First-principles data

- WGeSiO6 [P2], +1% (001) biaxial strain: GGA-PBE lattice constant a 4.734 Å, lattice constant b 6.518 Å, lattice constant c 5.322 Å, density 4.214 g/cm³, mean distance to the nearest neighbour 1.708 Å, shortest distance from Si to its first shell of neighbours 1.638 Å
- Ga8Te3Se3S2 [Cm]: PBE+D3(BJ) lattice constant a 33.07 Å, lattice constant b 3.858 Å, lattice constant c 6.641 Å, density 4.941 g/cm³, mean distance to the nearest neighbour 2.471 Å, β of the conventional cell 99.88 °
- alpha-sodium hydroxide [Cmcm]: GGA-PBE lattice constant a 3.436 Å, lattice constant c 3.421 Å, density 1.971 g/cm³, mean distance to the nearest neighbour 1.426 Å, shortest distance from O to its first shell of neighbours 0.973 Å, longest distance from O to its first shell of neighbours 0.973 Å [observed: a = 3.404 Å (alpha, orthorhombic, 300 K, Cmcm setting, synchrotron powder X-ray diffraction, on the paper's own axes), density = 2.03 g/cm³]
- NbTiGe2Si2 [C2]: GGA-PBE lattice constant a 4.934 Å, lattice constant b 8.522 Å, lattice constant c 5.024 Å, density 6.165 g/cm³, mean distance to the nearest neighbour 2.600 Å, β of the conventional cell 119.2 °
- Y2Fe2O5 [Pbam]: PBE+U lattice constant a 6.002 Å, lattice constant b 9.202 Å, lattice constant c 4.028 Å
- Ca2TiSiO6 [Fm-3m]: GGA-PBE lattice constant a 7.481 Å, density 3.999 g/cm³, mean distance to the nearest neighbour 1.979 Å [observed: a = 7.41 Å (diffraction)]
- LaYTaNbO8 [P2]: GGA-PBEsol lattice constant a 5.188 Å, lattice constant b 5.547 Å, lattice constant c 5.374 Å, density 6.807 g/cm³, mean distance to the nearest neighbour 1.986 Å, β of the conventional cell 96.69 °
- HfZr3O8 [C2/m], -3% uniaxial strain along [010]: GGA-PBEsol lattice constant a 9.783 Å, lattice constant b 6.270 Å, lattice constant c 4.893 Å, density 6.419 g/cm³, mean distance to the nearest neighbour 2.070 Å, shortest distance from O to its first shell of neighbours 2.060 Å
- Al5PAs3Sb [Imm2], +2.4% (001) biaxial strain: GGA-PBE lattice constant a 4.191 Å, lattice constant b 4.192 Å, lattice constant c 28.20 Å, density 3.435 g/cm³, mean distance to the nearest neighbour 2.508 Å, shortest distance from P to its first shell of neighbours 2.452 Å
- intermetallic RhPtAl2 [P4/mmm]: GGA-PBEsol lattice constant a 3.091 Å, lattice constant c 5.751 Å, density 10.63 g/cm³, mean distance to the nearest neighbour 2.606 Å
- Co3Pb2 [R-3m]: GGA-PBEsol lattice constant a 5.377 Å, lattice constant c 19.32 Å, density 12.18 g/cm³, mean distance to the nearest neighbour 2.540 Å
- VMnAsP [P3m1], at a pressure of 6 GPa: GGA-PBEsol lattice constant a 3.135 Å, lattice constant c 6.108 Å, density 6.762 g/cm³, mean distance to the nearest neighbour 2.321 Å, shortest distance from V to its first shell of neighbours 2.362 Å, longest distance from V to its first shell of neighbours 2.459 Å
- laffittite (HgAgAsS3), -0.5% (001) biaxial strain: GGA-PBE lattice constant a 6.750 Å, lattice constant b 11.45 Å, lattice constant c 7.921 Å, density 5.647 g/cm³, mean distance to the nearest neighbour 2.370 Å, shortest distance from As to its first shell of neighbours 2.279 Å [observed: HgAgAsS3 (Cc): a = 6.643, c = 7.732 Å (X-ray diffraction, on the paper's own axes); unstrained HgAgAsS3 (laffittite, Cc): density = 6.11 g/cm³]
- hafnium zirconium titanium nitride (HfZrTiN3) [P3m1], +1.2% (0001) biaxial strain: r²SCAN lattice constant a 3.196 Å, lattice constant c 7.620 Å, density 8.861 g/cm³, mean distance to the nearest neighbour 2.214 Å, shortest distance from N to its first shell of neighbours 2.167 Å, longest distance from N to its first shell of neighbours 2.321 Å
- InGaSeTe [R3m]: PBE+D3(BJ) lattice constant a 4.052 Å, lattice constant c 24.97 Å, density 5.486 g/cm³, mean distance to the nearest neighbour 2.639 Å
- potassium tantalum niobium oxide (K2TaNbO6) [Fm-3m]: r²SCAN lattice constant a 7.987 Å, density 5.842 g/cm³, mean distance to the nearest neighbour 2.161 Å
- bismuth ruthenium oxide (BiRuO3) [R3c], +1% (0001) biaxial strain: GGA-PBE lattice constant a 5.853 Å, lattice constant c 12.57 Å, density 9.561 g/cm³, mean distance to the nearest neighbour 2.139 Å, shortest distance from O to its first shell of neighbours 2.074 Å, longest distance from O to its first shell of neighbours 2.090 Å
- CFTS [Fmm2], +1.5% (100) biaxial strain: DFT-LDA lattice constant a 7.403 Å, lattice constant b 7.651 Å, lattice constant c 10.55 Å, density 4.778 g/cm³, mean distance to the nearest neighbour 2.255 Å, shortest distance from Cu to its first shell of neighbours 2.252 Å [observed: unstrained Cu2FeSnS4 (stannite, I-42m): density = 4.437 g/cm³ (calculated from X-ray cell)]
- brookite titanium dioxide [Pbca]: GGA-PBEsol lattice constant a 5.128 Å, lattice constant b 9.173 Å, lattice constant c 5.443 Å, density 4.144 g/cm³, mean distance to the nearest neighbour 1.879 Å, shortest distance from Ti to another atom 1.861 Å [observed: a = 5.138 Å (single crystal, 298 K, single-crystal X-ray diffraction, on the paper's own axes), density = 4170 kg/m³ (brookite)]
- AgCuAu2Na12O8 [Amm2], -1% (001) biaxial strain: GGA-PBE lattice constant a 4.581 Å, lattice constant b 13.57 Å, lattice constant c 13.92 Å, density 3.720 g/cm³, mean distance to the nearest neighbour 2.135 Å, shortest distance from O to its first shell of neighbours 1.811 Å
- aluminum hafnium zirconium carbide (Al4HfZrC5) [R3m], -1.2% (0001) biaxial strain: GGA-PBEsol lattice constant a 3.281 Å, lattice constant c 40.97 Å, density 5.707 g/cm³, mean distance to the nearest neighbour 2.066 Å, shortest distance from Zr to its first shell of neighbours 2.333 Å, longest distance from Zr to its first shell of neighbours 2.352 Å
- spinel Ti2CuS4, at a pressure of 1.5 GPa: GGA-PBEsol lattice constant a 9.838 Å, density 4.011 g/cm³, mean distance to the nearest neighbour 2.263 Å, mean distance from the Ti site to its 6 nearest neighbours 2.420 Å [observed: Ti2CuS4 (spinel, Fd-3m) at ambient pressure: a = 9.994 Å]
- zinc iron gallium oxide (ZnFeGaO4) [Imma]: PBE+U lattice constant a 6.007 Å, lattice constant b 6.009 Å, lattice constant c 8.520 Å
- barium iron niobate [P4/mmm], +2.4% (001) biaxial strain: GGA-PBEsol lattice constant a 4.090 Å, lattice constant c 8.074 Å, density 6.385 g/cm³, mean distance to the nearest neighbour 2.158 Å, shortest distance from O to its first shell of neighbours 1.943 Å, longest distance from O to its first shell of neighbours 2.094 Å